Ba2CrNbO6 [Fm-3m] | PBEsol+SOC (remark: not the ground state) | largest spin moment on one atom 2.657 μB | largest orbital moment on one atom, in size 0.039 μB
AcCaO6Os [P312], Br_O, 1 in 18 | DFT-r2SCAN (remark: doubtful: two programs disagree under PBEsol) | largest spin moment on one atom 1.165 μB
M'-type gadolinium orthotantalate, (010) slab, 16.4 Å film | DFT-r2SCAN | largest spin moment on one atom 6.751 μB
LaCrSe3 [Pnma], (010) surface, 7.9 Å film | SOGGA | largest spin moment on one atom 2.891 μB
MnO4Ti [P2/c], (001) slab, 4.9 Å film | r2SCAN+rVV10 (remark: not the ground state) | largest spin moment on one atom 2.520 μB
O3SrV [P21/m], (010) slab, 7.9 Å film | DFT-HSE06 | largest spin moment on one atom 0.798 μB
CoSY2 [P21/m] | DFT-HSE06 | largest spin moment on one atom 1.571 μB
Br6Na3V [C2] | HLE17 | largest spin moment on one atom 2.075 μB
Mn3O6W [R3] | TASK | largest spin moment on one atom 4.557 μB [experimental value: ordered moment = 4.2 μB (Ni3TeO6-type, for Mn, 5 K, neutron powder diffraction)]
CrGa2S4 [P-3m1] | sX-LDA | largest spin moment on one atom 3.844 μB
IMnO6Rb [P312] | DFT-PBEsol | largest spin moment on one atom 2.352 μB
gadolinium orthovanadate [I41/amd] | DFT-PBEsol | largest spin moment on one atom 6.876 μB